ordered Hf₀.₂₅Zr₀.₂₅Ti₀.₅S₂ (Cmm2), +2% biaxial strain in the (001) plane
functional: GFN1-xTB (tight binding)
volume: 20.8 Å³/atom

ordered Hf₀.₂₅Zr₀.₂₅Ti₀.₅Si₂ (C222)
functional: PBE
volume: 15.4 Å³/atom

rock-salt barium monoxide (Fm-3m)
functional: PBE
volume: 21.6 Å³/atom

β-gallium monosulfide (P6₃/mmc), -2.25% biaxial strain in the (0001) plane
functional: MACE-MPA-0+D3(BJ) (machine-learned potential)
volume: 21.1 Å³/atom
observed: unstrained GaS (P63/mmc): volume = 21.57 Å³/atom (diffraction)